Computed values

We ran r2SCAN+U on Mn5O8 in Imm2, No. 44 and found that its formation energy per atom is -1.9 eV per atom.

We ran r2SCAN on HfPt2CdSb2 in I-42d, No. 122 and found that its V/N is 22 Å^3/atom.

We ran PBE on TmYbPt6B2 in P4mm and found that its K_0 is 178 GPa.

When alpha-BaZn2P2 is calculated with PBE, the V/N is 22 Å^3/atom. In experiments on BaZn2P2 (I4/mmm), the volume is 21.37 Å³/atom (diffraction).

We ran HSE06 on tetragonal BaTiO3 in P4mm, No. 99 and found that its calculated E_g^dir is 3.77 eV. Measurements on it find a smallest direct gap of 3.05 eV (tetragonal, single crystal, 298 K, from k^2 extrapolation, optical absorption edge).

When MgHfO3 in R-3, No. 148 is calculated with PBE0, the calculated E_g^dir is 7.54 eV, the density is 7.25 g/cm3 and the ΔE vs. competing phases is 56 meV/atom.

When W2SeS3 in P-6m2 is calculated with HSE06, the calculated E_g^dir is 1.42 eV.

We ran a study of an altermagnet's splitting in HSE06 (with r2SCAN+rVV10's k-mesh correction) on AgCoF5 in C2/c and found that its HSE06 mean altermagnetic band splitting is 0.023 eV.

We ran r2SCAN on Au2HfCl4F2 in Fmmm and found that its magnetization M is 0.0 μ_B/atom.

When Rb2CaSi4 in P2_1/m, No. 11 is calculated with HSE06, the calculated band gap is 1.9 eV.

When Ra2PdTeO6 in Fm-3m is calculated with HSE06, the calculated E_g^dir is 1.70 eV.

When Li2Cu3S3 in P-6m2, No. 187 is calculated with r2SCAN, the calculated band gap is 0.0 eV.

We ran r2SCAN on CsKCo2O4 in P1, No. 1 and found that its formation energy per atom is -1.4 eV per atom.

We ran r2SCAN+U on Ca3Fe2O5 in Imm2 and found that its formation energy per atom is -2.5 eV per atom.

We ran LDA on Sc3Zr3CoBi2 in P-62m, No. 189 and found that its magnetization M is 0.0 μ_B/atom.

We ran r2SCAN on KFe(CO3)2 in R-3 and found that its highest magnetic moment on any atom is 3.96 μB, its magnetisation μ_0M is 0.00 T and its E(lowest non-FM order) − E(FM) is -29 meV per magnetic atom.

We ran r2SCAN+rVV10 on LaCuOTe in P4/nmm, No. 129 and found that its formation energy per atom is -2.1 eV per atom.

When normal spinel MgIn2S4 (nonmagnetic calculation) is calculated with r2SCAN, the calculated band gap is 2.2 eV.

We ran r2SCAN+U on Ac2MnPtO6 in P2_1/c, No. 14 and found that its magnetization M is 0.0 μ_B/atom.

When RbK2As7 in P-1, No. 2 is calculated with r2SCAN+rVV10, the density is 3.51 g/cm3 and the atomization energy per atom is 2.84 eV per atom.

We ran r2SCAN on CuMo2Cl7 in P2_1/m, No. 11 and found that its V/N is 26 Å^3/atom.

We ran r2SCAN+rVV10 on CaPbTeO6 in P42nm and found that its calculated E_g^dir is 0.72 eV.

When LaRuSi2 in P2_1/m, No. 11 is calculated with r2SCAN, the formation energy per atom is -0.9 eV per atom.

When Sr4Sb3 in I-43d, No. 220 is calculated with r2SCAN, the formation energy per atom is -1.2 eV per atom.

We ran r2SCAN+rVV10 on cubic Rb2TiF6 in Fm-3m and found that its density is 3.66 g/cm3, its ΔE vs. competing phases is 28 meV/atom and its atomization energy per atom is 4.88 eV per atom. Experiment gives Rb2TiF6 (P-3m1) a density of 3.6 g/cm³.

We ran HSE06 on Ba2YTaO6 in R-3 and found that its calculated E_g^dir is 5.17 eV, its density is 7.09 g/cm3 and its ΔE vs. competing phases is -64 meV/atom. Experiment gives Ba2YTaO6 (Fm-3m) a band gap of 4.6 eV (powder, diffuse reflectance).

When LiTaOF4 in P4/n, No. 85 is calculated with r2SCAN+rVV10, the G is 21 GPa and the Young's modulus E is 53 GPa.

When Tm2S3 in R-3c, No. 167 is calculated with HSE06, the V/N is 24 Å^3/atom. In experiments on Tm2S3 (R-3c), the volume is 24.11 Å³/atom (diffraction).

When Zr2Sn3O10 in C2/m, No. 12 is calculated with r2SCAN, the V/N is 12 Å^3/atom.

When K4Ba2MnSi2 in Amm2, No. 38 is calculated with r2SCAN, the density is 2.03 g/cm3, the ΔE vs. competing phases is 29 meV/atom, the atomization energy per atom is 2.46 eV per atom and the N(E_F) is 0.48 per eV per atom.

When Cu3N in Pm-3m is calculated with r2SCANh, the magnetization M is 0.0 μ_B/atom.

We ran r2SCAN+rVV10 on NaTe3 in P-3c1, No. 165 and found that its magnetization M is 0.0 μ_B/atom.